Simulation summary

HBr₃ in P2₁/m, #11 by HSE06+D3(BJ) => reflectance (589 nm) 18.38 %, real refractive index (589 nm) 2.462, imaginary part of the refractive index at 589 nm 0.283, real refractive index (193 nm) 2.112, imaginary part of the refractive index at 193 nm 0.836
C₁₀H₈Br₂Cl₂N₂Pd in P1̄, #2, at 0.5 GPa by r2SCAN+D3(BJ)-ATM => V/N 13.3 Å³ per atom; vs experimental value: C10H8Br2Cl2N2Pd (P-1) at ambient pressure: volume = 14.00 Å³/atom (150 K, diffraction)
Co₅B₂ in Cmmm, #65 by DFT-PBEsol => V/N 8.8 Å³ per atom
InSe in Pm3̄m, #221, on the lattice of InTe by DFT (r2SCAN) => DOS within ~0.2 eV of EF 0.595 states/eV per atom, mean Fermi speed 5.776 10⁵ m/s
LaTiPt₂Ge₂ in P3̄m1, #164 by DFT (r2SCAN) => DOS within ~0.2 eV of EF 0.606 states/eV per atom
TaNbV₂O₆ in R3, #146 by DFT-PBEsol => E_f -2.37 eV atom⁻¹
ThCu2Sb2 in P-3m1 by DFT (r2SCAN) => V/N 23.6 Å³ per atom
Hg3SnTe3S in Cm by PET-OMAD-S (machine-learned potential) => E_f -0.14 eV atom⁻¹